Calculated properties

1. LiBiH$_{6}$ (R$\bar{3}$): PET-MAD-S 1.6 (machine-learned potential) formation energy 0.52 eV/atom
2. Au$_{4}$C$_{3}$ (R$\bar{3}$m): LDA (remark: without LO-TO splitting) highest zone-center phonon frequency 618 cm-1
3. BaPbTi$_{2}$O$_{6}$ (Fm$\bar{3}$m): PET-OMat-S (machine-learned potential) volume 12.8 Å³/atom
4. CrNiB$_{3}$ (Cmcm): PBE largest spin moment on one atom 1.180 μB
5. ScGd (Pm$\bar{3}$m), fixed AgGd cell: LDA mean distance to the nearest neighbour 3.091 Å, mean distance from the Sc site to its 8 nearest neighbours 3.091 Å
6. CaY$_{2}$Ta$_{2}$O$_{9}$ (I4/mmm), 4 GPa: PBEsol hole mass (harmonic mean over directions) 1.694 m_e
7. TaWCo$_{6}$ (P$\bar{6}$m2): PBEsol density of states within about 0.2 eV of the Fermi level 0.948 states/eV per atom
8. AuInAsCl (R3m): MS2 theoretical band gap 0.34 eV
9. CaLa$_{2}$FeO$_{6}$ (R$\bar{3}$), +1% [0001] uniaxial strain: PBEsol volume 12.7 Å³/atom
10. rocksalt barium selenide (Fm$\bar{3}$m), 1 GPa: HSE06@PBE theoretical smallest direct gap 2.881 eV; vs measured: BaSe (NaCl type, Fm-3m) at ambient pressure: smallest direct gap = 3.66 eV (single crystal, 2 K, direct gap at X point)
11. zincblende indium(III) arsenide: PBE volume 29.8 Å³/atom; vs measured: volume = 27.79 Å³/atom (diffraction)
12. AuCrTe$_{2}$ (P$\bar{3}$m1), (11$\bar{2}$0) biaxial strain, ε = -2%: PBE lattice constant a 4.287 Å, lattice constant c 5.783 Å, density 8.896 g/cm³, mean distance to the nearest neighbour 2.801 Å, shortest distance from Te to its first shell of neighbours 2.770 Å, longest distance from Te to its first shell of neighbours 3.001 Å